Calculations on Mn₃WO₆ (space group #148) (-1.5% axial strain along [112̄0] at fixed cross-section) with DFT (PBEsol) (remark: not the ground state) yield a largest atomic spin magnetic moment of 4.353 μ_B, a strain energy Es of 2.089 meV atom⁻¹ and a uniaxial stress (+ tensile, − compressive) of -3.346 GPa. Measurements on unstrained Mn3WO6 (Ni3TeO6-type, R3) find an ordered moment of 4.2 μB (for Mn, 5 K, neutron powder diffraction).

With DFT (PBEsol), we obtain for BaFeSbO6 (space group P312) (spins ferromagnetic) a largest atomic spin magnetic moment of 2.264 μ_B.

With HSE12, we obtain for MgMnF₆ (space group #225) (AFM ↑↓↑↓) a largest atomic spin magnetic moment of 2.521 μ_B.

With HSE06 hybrid DFT, we obtain for Mg₃MnO₄ (space group #47) a largest atomic spin magnetic moment of 4.354 μ_B.